Q: What does SCAN+rVV10 give for SnAl2I6 in R3, #146?
A: The electron effective mass m* is 1.38 mₑ.

Q: What does MS2 give for Ga3Se2S in P3m1, #156 (+0.75% biaxial strain parallel to (0001)) (remark: doubtful: the cell may not be fully relaxed)?
A: The electron effective mass m* is 0.21 mₑ.

Task: estimate the MS-PBEl result for Mg4La2AuAg in Amm2 (Amm2 order with 67% unlike pairs).
Answer: electronic density of states near the Fermi level (within about 0.4 eV) 0.630 states/eV per atom

Q: What does r²SCAN give for AlSnMg6 in P4/mmm, #123 (remark: doubtful: the k-mesh, or the interpolation on it, may be too coarse)?
A: The C44 is 22.58 GPa.

Q: What does HSE06+D3(BJ) give for C2Cl4N3P in Cmcm, #63 (at a pressure of 8 GPa)?
A: The lowest zone-center optical phonon frequency (negative if imaginary) is 42.76 cm^-1.

Task: estimate the OFR2 result for Na2H11PO8 in Pmn21, #31 (-1.5% strain applied along the [100] axis).
Answer: computed VBM–CBM gap 5.42 eV

Q: What does SevenNet-0 (machine-learned potential) give for SnNiTi in F-43m, #216 (at the lattice parameters of ZrNiSn)?
A: The bulk elastic modulus is 73 GPa.
Experimentally, unstrained SnNiTi (F-43m) has a bulk modulus of 124.9 GPa.

Q: What does r²SCAN give for NiPtMoV in Pmmm, #47?
A: The ΔHf is -0.29 eV atom⁻¹.

Q: What does AM05 give for MoZrSi2C4 in P3m1, #156 (P3m1 ordering, 30% unlike pairs) (remark: doubtful: the average over energy may be far from the value at the Fermi level itself, and can even change the other way)?
A: The electronic density of states near the Fermi level (within about 0.4 eV) is 0.364 states/eV per atom.

Q: What does r²SCAN give for AlMo4Ti5 in P4/mmm, #123?
A: The mean atomic volume is 15.9 Å³/atom.

Task: estimate the GFN1-xTB (tight binding) result for MgCu2Cl4 in Fmm2, #42.
Answer: mean atomic volume 23.5 Å³/atom

Q: What does MACE-MPA-0 (machine-learned potential) give for BiMgAu in P3m1, #156?
A: The bulk elastic modulus is 46 GPa.

Q: What does HSE06 give for Sn2CuNi8Co in P3m1, #156 (remark: doubtful: the cell isn't fully relaxed)?
A: The magnetic moment per atom is 0.56 Bohr magnetons per atom.

Task: estimate the r²SCAN result for Pd4V3Ta in Pmm2, #25.
Answer: ΔHf -0.24 eV atom⁻¹

Q: What does GGA-PBEsol give for AuCrSe4 in P2/m, #10 (parallel spin alignment)?
A: The a-axis lattice constant is 4.937 Å, the length of lattice vector b is 3.699 Å, the lattice constant c is 6.982 Å, the density ρ is 7.358 g/cm^3 and the mean nearest-neighbour distance is 2.479 Å.

Q: What does GGA-PBEsol give for IrKS2 in P-3m1, #164 (remark: without LO-TO splitting)?
A: The top zone-centre optical mode is 345 cm^-1.

Task: estimate the PET-MAD-S 1.6 (machine-learned potential) result for Li2RaGeSe4 in I-42m.
Answer: mean atomic volume 27.4 Å³/atom

Task: estimate the PET-OMat-S (machine-learned potential) result for NiSiP2 in Ima2, #46.
Answer: bulk elastic modulus 105 GPa

Q: What does r²SCAN give for Ga2B3N5 in Cm, #8 (+1.5% biaxial strain parallel to (010))?
A: The electron effective mass m* is 0.44 mₑ.

Q: What does optB88-vdW give for ReNb8 in I4/mmm, #139?
A: The electronic density of states near the Fermi level (within about 0.2 eV) is 1.133 states/eV per atom.

Task: estimate the WC result for MnAl in Pm-3m (-1.5% uniaxial strain along [111]).
Answer: mean atomic volume 12.3 Å³/atom

Q: What does GGA-PBEsol give for Na4TeO5 in I4, #79?
A: The electron effective mass m* is 0.47 mₑ.

Q: What does GGA-PBEsol give for SnAg2SbBi2 in Cm, #8?
A: The mean first-shell distance at the Ag site is 2.959 Å.

Q: What does mBEEF give for C14H4Br10 in P-1, #2 (at a pressure of 1 GPa)?
A: The computed Eg (direct) is 3.216 eV.